Calculated properties

Al1 In3 N5 Y1 in R3m, No. 160
functional: r²SCAN+D3(BJ)-ATM
calculated E$_{g}$^dir: 0.727 eV

C$_{6}$H$_{5}$FN$_{2}$ in P$\bar{1}$, No. 2, external pressure of 4 GPa
functional: HSE06+D3
calculated E$_{g}$^dir: 4.446 eV

Rb1 Se4 Tl1 Y2 in P$\bar{6}$m2, No. 187
functional: PBEsol
calculated E$_{g}$^dir: 2.400 eV

C18H14O2S2 in P-1
functional: mBEEF
calculated E$_{g}$^dir: 1.370 eV

AgC4N3 in Ima2, +1.6% biaxial strain in the (010) plane
functional: HSE06+D3(BJ)
calculated E$_{g}$^dir: 4.804 eV

C$_{3}$H$_{3}$BrN$_{2}$O$_{3}$ in P2$_{1}$/m, No. 11, -1% (001) biaxial strain
functional: HISS
calculated E$_{g}$^dir: 4.650 eV

Cd2 Hf3 O8 in C2/m, No. 12
functional: TPSS
calculated E$_{g}$^dir: 3.455 eV

ordered Ba$_{0.5}$Ca$_{0.5}$ZrO$_{3}$ in Amm2, No. 38
functional: mBJ
calculated E$_{g}$^dir: 4.732 eV

Ga2 O11 Si4 in P$\bar{1}$, No. 2
functional: HSE06+D3
calculated E$_{g}$^dir: 5.623 eV

Ge1 O4 Ti1 in I$\bar{4}$, No. 82, +1.5% (001) biaxial strain
functional: HSE06
calculated E$_{g}$^dir: 6.334 eV

Ca1 Cd1 Mo2 O8 in I$\bar{4}$, No. 82
functional: r²SCAN50
calculated E$_{g}$^dir: 7.495 eV
optical transition energy (median): 12.30 eV

La1 Mo1 N3 in P2$_{1}$/m, No. 11
functional: PBEsol0
calculated E$_{g}$^dir: 3.040 eV

Li1 Na1 S2 Zn1 in P3m1, No. 156, +0.75% (0001) biaxial strain
functional: PBEsol
calculated E$_{g}$^dir: 1.791 eV
experiment: unstrained Li1 Na1 S2 Zn1 (alloy, P-3m1): band gap 3.41 eV (UV-Vis transmission)

Br4 I2 K2 Ti1 in C2/m, No. 12, external pressure of 3 GPa
functional: HSE06
calculated E$_{g}$^dir: 2.158 eV
optical transition energy (median): 6.754 eV

β-Al2TiO5 in Cmcm
functional: HSE06
calculated E$_{g}$^dir: 5.100 eV
harmonic average of the effective mass of holes over crystal directions: 0.975 m₀
G$_{H}$: 105.4 GPa
VRH-averaged elastic modulus E: 269.8 GPa
ν$_{VRH}$: 0.280
polycrystalline P-wave velocity: 9.608 km/s
experiment: Young's modulus 18 GPa (300 to 1260 K, mean over range, likely microcracked ceramic), Poisson's ratio 0.2

WS2 in P-6m2, +1.5% biaxial strain in the (0001) plane, other dimensions held
functional: HSE06+D3
calculated E$_{g}$^dir: 2.135 eV
harmonic average of the effective mass of holes over crystal directions: 0.656 m₀
strain energy: 7.594 meV per atom
mean in-plane stress (negative in compression): 4.452 GPa
experiment: WS2 (single layer, P63/mmc): hole mass 0.4 m_e (monolayer, film, 110 K, ARPES); unstrained WS2 (P63/mmc): smallest direct gap 1.97 eV (spectroscopic ellipsometry)

C2 N4 Si1 in Pn$\bar{3}$m, No. 224
functional: r²SCAN+rVV10
calculated E$_{g}$^dir: 4.801 eV

F3 P1 in Ama2, No. 40, -1.5% (100) biaxial strain
functional: GW (G₀W₀@r²SCAN)
calculated E$_{g}$^dir: 10.52 eV

Ge1 O6 Pb1 Se1 in P312, No. 149, under uniaxial strain of -0.75% in the [0001] direction
functional: HSE06
calculated E$_{g}$^dir: 3.705 eV
strain energy: 0.398 meV per atom
uniaxial normal stress (compression negative): -1.020 GPa

C1 K1 N1 O1 in R3m, No. 160
functional: GW (G₀W₀@r²SCAN)
calculated E$_{g}$^dir: 8.042 eV

Hg1 O4 W1 in C2/c, No. 15
functional: r²SCAN0
calculated E$_{g}$^dir: 5.210 eV

Cl8 Mn3 Na2 in R$\bar{3}$m, No. 166, 120° spin structure
functional: HSE06
calculated E$_{g}$^dir: 5.235 eV
largest atomic spin magnetic moment: 4.561 Bohr magnetons
energy difference ΔE with respect to the FM-initialised solution: -2.611 meV per Mn atom

C$_{6}$HBr$_{2}$N$_{3}$O$_{6}$ in C2, No. 5
functional: PBEsol+D3
calculated E$_{g}$^dir: 2.401 eV

ordered Cs$_{0.4}$Na$_{0.6}$Br in C2/m, No. 12, in the unit cell of Rb$_{2}$Na$_{3}$Br$_{5}$
functional: RS-DDH
calculated E$_{g}$^dir: 6.899 eV